First-principles data

## CoNi3Si4 in R3, Al_Si center (next to 1 Co, 6 Ni and 6 Si), 6.25% Al-doped
r2SCAN results
remark: doubtful: the average over energy may be far from the value at the Fermi level itself, and can even change the other way
density of states within about 0.4 eV of the Fermi energy: 0.277 states/eV per atom

## SnGeS2 in Pmc21, freestanding sheet, 4 monolayers
LDA results
hole conductivity effective mass (directional harmonic mean): 0.405 m₀

## fcc iridium, (110) surface, film 6.8 angstroms in thickness
revPBE results
density of states within about 0.2 eV of the Fermi energy: 1.553 states/eV per atom

## Hf2ZrTiO8 in P-42m
RPBE results
remark: doubtful: it includes the strain energy of another functional's geometry
E_mix (ref. HfZrO4 and HfTiO4, both Pban): -9.093 meV atom⁻¹

## GeSi2N4 in Imma, S substituting for N (next to 1 Ge and 3 Si), 1 in 16
r2SCAN results
substitutional energy: 4.2 eV

## BaSrF4 in Pmn21, (100) surface, film 6.0 angstroms in thickness
PBE results
EA: 1.3 eV

## β-germanium nitride in P63/m, C_N center (site 1 of 2), on 1 of 16 sublattice sites
WC results
total magnetic moment per cell: 1 μ_B
max. atomic spin moment m_s: 0.601 μ_B

## Mg2Zn3S5 in Cm
r2SCAN results
length of lattice vector a: 6.732 Å
unit-cell parameter b: 3.887 Å
lattice parameter c: 16.05 Å

## rocksalt cerium monosulfide, (110) surface, film 5.9 angstroms in thickness
PBEsol results
density of states within about 0.2 eV of the Fermi energy: 3.390 states/eV per atom

## Hg2Mg3S4Se in R3m, (11-20) surface, 8.2 Å film
PBEsol results
mean nearest-neighbour (NN) spacing: 2.437 Å
film thickness measured between the outermost atomic centers: 7.315 Å
closest atom–atom distance: 2.359 Å

## AuIn2 in Fm-3m, Ag_Au center, on 1 of 8 sublattice sites
MACE-MPA-0 (machine-learned potential) results
substitutional energy: 0.6 eV

## Pb2Sn2S3Se3 in C2/m, freestanding sheet, number of layers: 1
PBE+D3(BJ) results
formation energy: -0.3 eV atom⁻¹

## indium phosphide, (110) thin film, thickness t ≈ 12 Å
PBE results
calculated lowest direct band-gap energy E_dir: 1.199 eV

## Zr2GeSiO8 in I-4
HSE03 results
calculated widest band gap in the vicinity of the Fermi level: 5.457 eV
calculated electronic gap between occupied and empty levels: 5.457 eV

## hexagonal diamond tin, (0001) surface, d_slab = 7.7 Å, hydrogen termination
PBE results
remark: doubtful: the gap is so narrow that the bands may be crossed or inverted
calculated band gap E_g: 0.1 eV
measured: bulk Sn (α, Fd-3m): band gap = 0.0 eV (300 K)

## MgCuSn in F-43m, Al substituting for Mg, 1 in 8
r2SCAN results
density of states within about 0.4 eV of the Fermi energy: 0.301 states/eV per atom

## In3GaAl4P6As2 in Pm
PET-OMat-S+D3(BJ) (machine-learned potential) results
K_0: 73 GPa

## PtCu4 in Immm, (001) surface, film 19.5 angstroms in thickness
PBEsol results
workfunction: 4.5 eV

## alpha-quartz SiO2 in P3221, (0001) surface, 9.1 Å film
HSE06@PBE results
E_vac − E_VBM: 9.8 eV
measured: SiO2 (amorphous): ionisation energy = 9.4 eV

## Co3NiSi8 in Pm-3m
revPBE results
density of states within about 0.4 eV of the Fermi energy: 0.268 states/eV per atom

## TaTiSi2 in Cmmm, (100) surface, film 3.6 angstroms in thickness
PW91 results
calculated band gap E_g: 0.0 eV

## Li2SnN2 in P-3m1, V_Sn^0 center, supercell size: 45 atoms, reference: pure elements
MACE-MPA-0 (machine-learned potential) results
ΔE_f: 3.3 eV

## PdSn in Pnma
PBEsol results
length of lattice vector a: 6.129 Å
unit-cell parameter b: 3.932 Å
lattice parameter c: 6.300 Å
mass density: 9.850 g/cm^3
mean nearest-neighbour (NN) spacing: 2.659 Å
closest atom–atom distance: 2.659 Å
measured: a = 6.13, b = 3.87, c = 6.32 Å (diffraction, on the paper's own axes)

## Ga3Al2P5 in R3m, (11-20) surface, film 7.8 angstroms in thickness
HSE06 results
EA: 3.9 eV